Calculated properties

Compound	Symmetry	System	Method	Remark	Result	measured
RbK2Bi	P-6m2	(11-20) surface, 9.3 Å film	DFT-r2SCAN	doubtful: the gap is so narrow that the bands may be crossed or inverted	theoretical minimum vertical band gap 0.045 eV	-
orthorhombic In4PAs3(100) surface	Pmn21	10.7 Å thick layer	DFT-HSE06	-	theoretical minimum vertical band gap 1.388 eV	-
monoclinic SrAsH(110) surface	P21/m	9.5 Å thick layer	HISS	-	theoretical minimum vertical band gap 1.901 eV	-
orthorhombic CaMgSb2	Pmmn	-	HISS	doubtful: the k-points may have missed a band edge, or a crossing of bands	theoretical minimum vertical band gap 0.831 eV	-
orthorhombic ZrGeSeTe3	Cmc21	2D form, 1 monolayer	HISS+SOC	-	theoretical minimum vertical band gap 1.669 eV	-
rhombohedral LiAuH2	R-3m	-	sX-LDA	-	theoretical minimum vertical band gap 1.650 eV	-
hexagonal barium monoxide (BaO)	P63/mmc	(10-10) facet, 3.9 Å thick layer	HSEsol	-	theoretical minimum vertical band gap 2.933 eV	bulk BaO (NaCl type, Fm-3m): smallest direct gap 3.98 eV (single crystal, 2 K, direct gap at X point)
tetragonal MgAg2TiSe4(100) surface	I-4	14.8 Å thick layer	HISS	-	theoretical minimum vertical band gap 1.967 eV	-
tetragonal Ga2AsBi(110) surface	I-42d	14.9 Å thick layer	DFT-HSE06	-	theoretical minimum vertical band gap 0.788 eV	-
trigonal CaZn2P2(10-11) surface	P-3m1	12.3 Å thick layer	DFT (LDA)	-	theoretical minimum vertical band gap 0.925 eV	-
monoclinic GaAlBAs3(010) surface	Cm	9.4 Å thick layer	HLE17	-	theoretical minimum vertical band gap 1.571 eV	-
melilite-type Be2Y2SiO7(100) surface	-	10.9 Å thick layer	DFT-HSE06	-	theoretical minimum vertical band gap 5.560 eV	-
ZrGeO4	I41/amd	(110) surface, 11.9 Å film	DFT-r2SCAN	-	theoretical minimum vertical band gap 4.376 eV	-
monoclinic BaAuBiSe3(001) surface	P21/m	9.1 Å thick layer	DFT-r2SCAN	-	theoretical minimum vertical band gap 1.459 eV	-
rhombohedral Rb4KH5(11-20) surface	R-3m	4.1 Å thick layer	DFT-HSE06	-	theoretical minimum vertical band gap 3.170 eV	-
MgCd2HgTe4	-	(11-20) film, about 9 Å thick, with S for the outermost Te	HSEsol	-	theoretical minimum vertical band gap 1.670 eV	-
monoclinic HgN2	C2/m	-	DFT-HSE06	-	theoretical minimum vertical band gap 1.505 eV; hole effective mass mh* harmonically averaged over directions 0.428 m_0	-
γ-tellurium dioxide(100) surface	-	6.4 Å thick layer	DFT-HSE06	-	theoretical minimum vertical band gap 3.764 eV	bulk TeO2 (alpha-TeO2 (paratellurite), P41212): smallest direct gap 3.79 eV (powder, diffuse reflectance spectroscopy)
monoclinic Sb2SSeTe	Cm	-	HSE06+D3	-	theoretical minimum vertical band gap 0.665 eV	-
Al2Se5	C2/m	sheet, 2 layers	DFT (LDA)	-	theoretical minimum vertical band gap 1.497 eV	-
triclinic H3CdSI3	P1	2D form, number of layers: 4	HISS	-	theoretical minimum vertical band gap 2.309 eV; hole effective mass mh* harmonically averaged over directions 1.451 m_0	-
tetragonal Ta2MoO6(001) surface	P42/mnm	12.8 Å thick layer	HSE12s+SOC	doubtful: the cell isn't fully relaxed	theoretical minimum vertical band gap 0.458 eV	-
rhombohedral Na3LaCl6	R-3	-	DFT-HSE06	-	theoretical minimum vertical band gap 6.781 eV	-
altaite (lead(II) telluride)	-	(110) facet, 9.1 Å thick layer	r²SCAN+rVV10	-	theoretical minimum vertical band gap 1.227 eV	bulk PbTe (rocksalt, Fm-3m): smallest direct gap 0.32 eV (300 K, direct)
rhombohedral AlB3N4(11-20) surface	R3m	5.4 Å thick layer	DFT-r2SCAN	-	theoretical minimum vertical band gap 3.635 eV	-
monoclinic Rb2Li2PbO4	C2/m	-	HISS	-	theoretical minimum vertical band gap 3.779 eV	-
InTaO4	C2/m	-	r²SCAN+D3(BJ)	-	theoretical minimum vertical band gap 4.723 eV	-
Cs2PbF2Cl2	I4/mmm	(100) surface, 4.9 Å film	DFT-r2SCAN	-	theoretical minimum vertical band gap 4.941 eV	-
HfSiC2	Pmc21	(010) surface, 6.2 Å film	revTPSS	-	theoretical minimum vertical band gap 0.677 eV	-
orthorhombic Ca2GeS4(001) surface	Fddd	11.3 Å thick layer	DFT-HSE06	-	theoretical minimum vertical band gap 3.285 eV	-
monoclinic Sr2Zr3O8(110) surface	C2/m	16.9 Å thick layer	HISS	-	theoretical minimum vertical band gap 6.112 eV	-
orthorhombic SrSnS2	Pmn21	-	GW (G0W0@r²SCAN)	-	theoretical minimum vertical band gap 1.006 eV	-